DFT-r2SCAN run on LiCdGe (lithium cadmium germanide) [P2₁/c, No. 14] finished: bulk modulus = 40 GPa
r2SCAN+U run on Mg₂Fe₂Ti₂VO₄(PO₄)₅ [P1, No. 1] finished: bulk modulus = 131 GPa
DFT-r2SCAN run on CuMg₂InSe₄ (copper magnesium indium selenide) [Pmn2₁, No. 31] finished: net magnetic moment = 0.0 μB per atom
DD-r2SCANH with spin-orbit coupling run on Aurivillius-phase CaBi₂Nb₂O₉ finished: calculated band gap = 4.5 eV [lab value: band gap 3.46 eV (powder, UV-visible absorption edge)]
r2SCAN+rVV10 run on In₂TeSe₄ [C2/m, No. 12] finished: shear modulus = 13 GPa, Young's modulus = 33 GPa
DFT-r2SCAN run on (100) α-Ta surface finished: work function = 3.8 eV [lab value: work function 4.15 eV (bcc, single crystal, (100) face, thermionic emission)]
r2SCAN+rVV10 run on ScTi₂Co₃ intermetallic [P4/mmm, No. 123] finished: net magnetic moment = 0.3 μB per atom
DFT-PBEsol run on KCu₄Sb₂ (potassium copper antimonide) [R3̄m, No. 166], (0001) slab finished: surface energy = 0.3 J/m²
r2SCAN+rVV10 run on (100) SiSe₂ surface [P2₁/c, No. 14] finished: surface energy = 0.1 J/m²
r2SCAN+U run on K₂CeMnO₄ (potassium cerium manganese oxide) [P2/m, No. 10] finished: net magnetic moment = 0.0 μB per atom
DFT-r2SCAN run on NaYIrO₄ (sodium yttrium iridium oxide) [Pnma, No. 62] finished: bulk modulus = 153 GPa
DFT-r2SCAN run on (211) tetragonal W₅Si₃ surface finished: work function = 4.6 eV
DFT-r2SCAN run on Ba₂₄Sr₁₁MgO₃₆ (barium strontium magnesium oxide) [Pm, No. 6], (012) slab finished: surface energy = 0.6 J/m²
DFT-r2SCAN run on Sr₂Pd₂Sb (strontium palladium antimonide) [C2/c, No. 15] finished: formation energy = -0.9 eV per atom
DFT-HSE06 run on LiTaTeO6 [R3] finished: calculated band gap = 4.4 eV
r2SCAN+rVV10 run on Pb2P2Se6 [P21/c] finished: density = 6.06 g/cm³, energy above competing phases = -112 meV/atom, cohesive energy = 3.37 eV/atom [lab value: density 6.14 g/cm³]
r2SCAN+rVV10 run on zinc-blende BePo [F4̄3m, No. 216] finished: density = 7.25 g/cm³, energy above competing phases = -105 meV/atom, cohesive energy = 3.28 eV/atom [lab value: density 7.3 g/cm³ (sphalerite)]
DFT-r2SCAN run on Ti₂Mn₄Al₃ intermetallic [P3̄m1, No. 164], (011̄2) slab finished: surface energy = 1.8 J/m²
DFT-r2SCAN run on DyZnAsO [P4/nmm, No. 129] finished: shear modulus = 41 GPa, Young's modulus = 106 GPa
DFT-r2SCAN run on Sr₂Bi₂S₅ (strontium bismuth sulfide) [P3̄m1, No. 164] finished: net magnetic moment = 0.0 μB per atom
RPBE run on MgTi₄N₅ (magnesium titanium nitride) [Immm, No. 71], slab: large finished: adsorption energy of F by RPBE = -1.357 eV
r2SCAN+rVV10 run on GeSi₂Se₆ [Ibam, No. 72] finished: net magnetic moment = 0.0 μB per atom
DFT-r2SCAN run on Pd₈Ge (palladium germanide) [I4/mmm, No. 139], (301) slab (remark: on (301), with the saddle 0.71 eV below the gas) finished: barrier to splitting gaseous H2S in r2SCAN = 0.00 eV
DFT-r2SCAN run on Ta₂Be₃ intermetallic [P3̄m1, No. 164], (0001) slab finished: surface energy = 2.5 J/m²